Computed values

Compound, Symmetry, Theory, Remark, Result, experiment
CuSi₆P₃, "Imm2, orthorhombic", DFT-r2SCAN, -, calculated band gap 0.00 eV, -
TbSiBO₅, "P2₁/c, monoclinic", DFT-r2SCAN, -, "strongest infrared line 1128 cm⁻¹; strength of the strongest infrared line 1397 km/mol per formula unit; strength per volume of all the infrared lines 82.49 km/mol per Å³; share of the strongest infrared line in the strength of all 20 %; highest vibration at Γ, without the longitudinal shift 1128 cm⁻¹", -
Na₄ZnP₂ (sodium zinc phosphide), "R-3m, rhombohedral", r²SCAN+rVV10, without LO-TO splitting, highest zone-center phonon 431 cm⁻¹, -
ScBeSi (scandium beryllium silicide), "P-6m2, hexagonal", DFT-PBE, -, magnetic moment 0.00 μB per atom, -
Na₂Ta₂O₅F₂, "I4₁md, tetragonal", DFT-r2SCAN, -, formation energy -3.05 eV per atom, -
orthorhombic germanium monosulfide, -, DFT-r2SCAN, -, electronic permittivity 10.64, electronic permittivity = 14.8 (along c)
Rb₂ZnH₄ (rubidium zinc hydride), "Pnma, orthorhombic", DFT-r2SCAN, -, magnetic moment 0.00 μB per atom, -
TlSCN, Pbcm, DFT-r2SCAN, -, volume 21.7 Å³ per atom, -